CsGeB3O7 [Pna21], on the r2SCAN structure | DD-RSH-CAM with spin-orbit coupling | calculated least direct gap: 9.65 eV; vs observed: band gap 5.76 eV
FeSi-type PdGa | vdW-DF-cx | lattice constant a: 4.895 Å; vs observed: a = 4.89 Å (powder X-ray diffraction)
Ni₂MnGa [Fm-3m] | RPBE | spin moment of Ni: 0.39 μB | spin moment of Mn: 3.43 μB; vs observed: ordered moment 0.24 μB (L2_1, for Ni, extrapolated to 0 K by fit, polarised neutron scattering), ordered moment 2.27 μB (for Mn, 230 K, Mn on Mn site)
beta-LiGaO₂ | HSEsol | lattice constant a: 5.362 Å | lattice constant b: 6.312 Å | lattice constant c: 4.968 Å; vs observed: a = 5.402, b = 6.372, c = 5.007 Å (orthorhombic wurtzite-like, 300 K, Pna21 setting, on the paper's own axes)